DFT results

With r2SCAN meta-GGA, we obtain for Sr₃AcAl₈ [Pmma] an energy of formation of -0.31 eV per atom.
With r2SCAN+rVV10, we obtain for aluminum monoselenide [R3m] a volume of 25.0 Å³ per atom.
Calculations on AuScO₂ [R3̄m] with r2SCAN meta-GGA yield a volume of 13.8 Å³ per atom.
With r2SCAN meta-GGA, we obtain for Fe₂Co [P4/mmm] a density of 8.23 g/cm³, an energy above competing phases of 1 meV/atom, a cohesive energy of 4.85 eV/atom and a states at Fermi level of 0.38 per eV per atom.
Calculations on LuWN₃ [C2/c] with r2SCAN meta-GGA (remark: without LO-TO splitting) yield a top optical phonon of 986 cm⁻¹.
Calculations on HfZrC₂ [R3̄m] with r2SCAN meta-GGA yield an energy of formation of -1.04 eV per atom.
Calculations on half-Heusler MgPdSb with r2SCAN meta-GGA yield an energy of formation of -0.67 eV per atom.
Calculations on Na5InO4 [Pmmn] with r2SCAN meta-GGA yield a density of 3.22 g/cm³, an energy above competing phases of 6 meV/atom and a cohesive energy of 3.48 eV/atom.
With HSE06 hybrid DFT, we obtain for LaAc₃O₃(O₂)₃ [R3c] a volume of 15.3 Å³ per atom.
Calculations on Be₂GaPN₄ [Pc] with r2SCAN meta-GGA yield a computed least direct gap of 5.68 eV.
Calculations on Ni₆Cu₃Ga₂Si [P3̄m1] with r2SCAN meta-GGA yield a density of 8.82 g/cm³, an energy above competing phases of 34 meV/atom, a cohesive energy of 4.43 eV/atom and a states at Fermi level of 0.33 per eV per atom.
With r2SCAN meta-GGA, we obtain for a (4 1 1) slab of Sc₄Si₃ [I4̄3d] a surface energy of 1.60 J/m².
With r2SCAN meta-GGA, we obtain for MoNF [Pmma] a density of 6.23 g/cm³, an energy above competing phases of 138 meV/atom, a cohesive energy of 5.10 eV/atom and a states at Fermi level of 0.29 per eV per atom.
Calculations on the (010) surface of columbite-type NiV2O6 [Pbcn] (slab: large) with the study of adsorption in HSE06+D4 (starting from r2SCAN's structures) yield an adsorption energy of OH by HSE06+D4 of 1.57 eV.
Experimentally, CaMg2N2 (P-3m1) has a band gap of 3.2 eV (trigonal P-3m1, powder, 300 K, diffuse reflectance). With HSE06 hybrid DFT, we obtain for calcium magnesium nitride [P3̄m1] a computed band gap of 3.28 eV.
Experimentally, Si3N4 (P63/m) has a density of 3200 kg/m³, or 3.2 g/cm³ (β). Experimentally, Si3N4 (c (cubic), Fd-3m) has a band gap of 4.8 eV. With HSE06 hybrid DFT, we obtain for beta-silicon nitride a computed least direct gap of 6.03 eV, a density of 3.21 g/cm³ and an energy above competing phases of -511 meV/atom.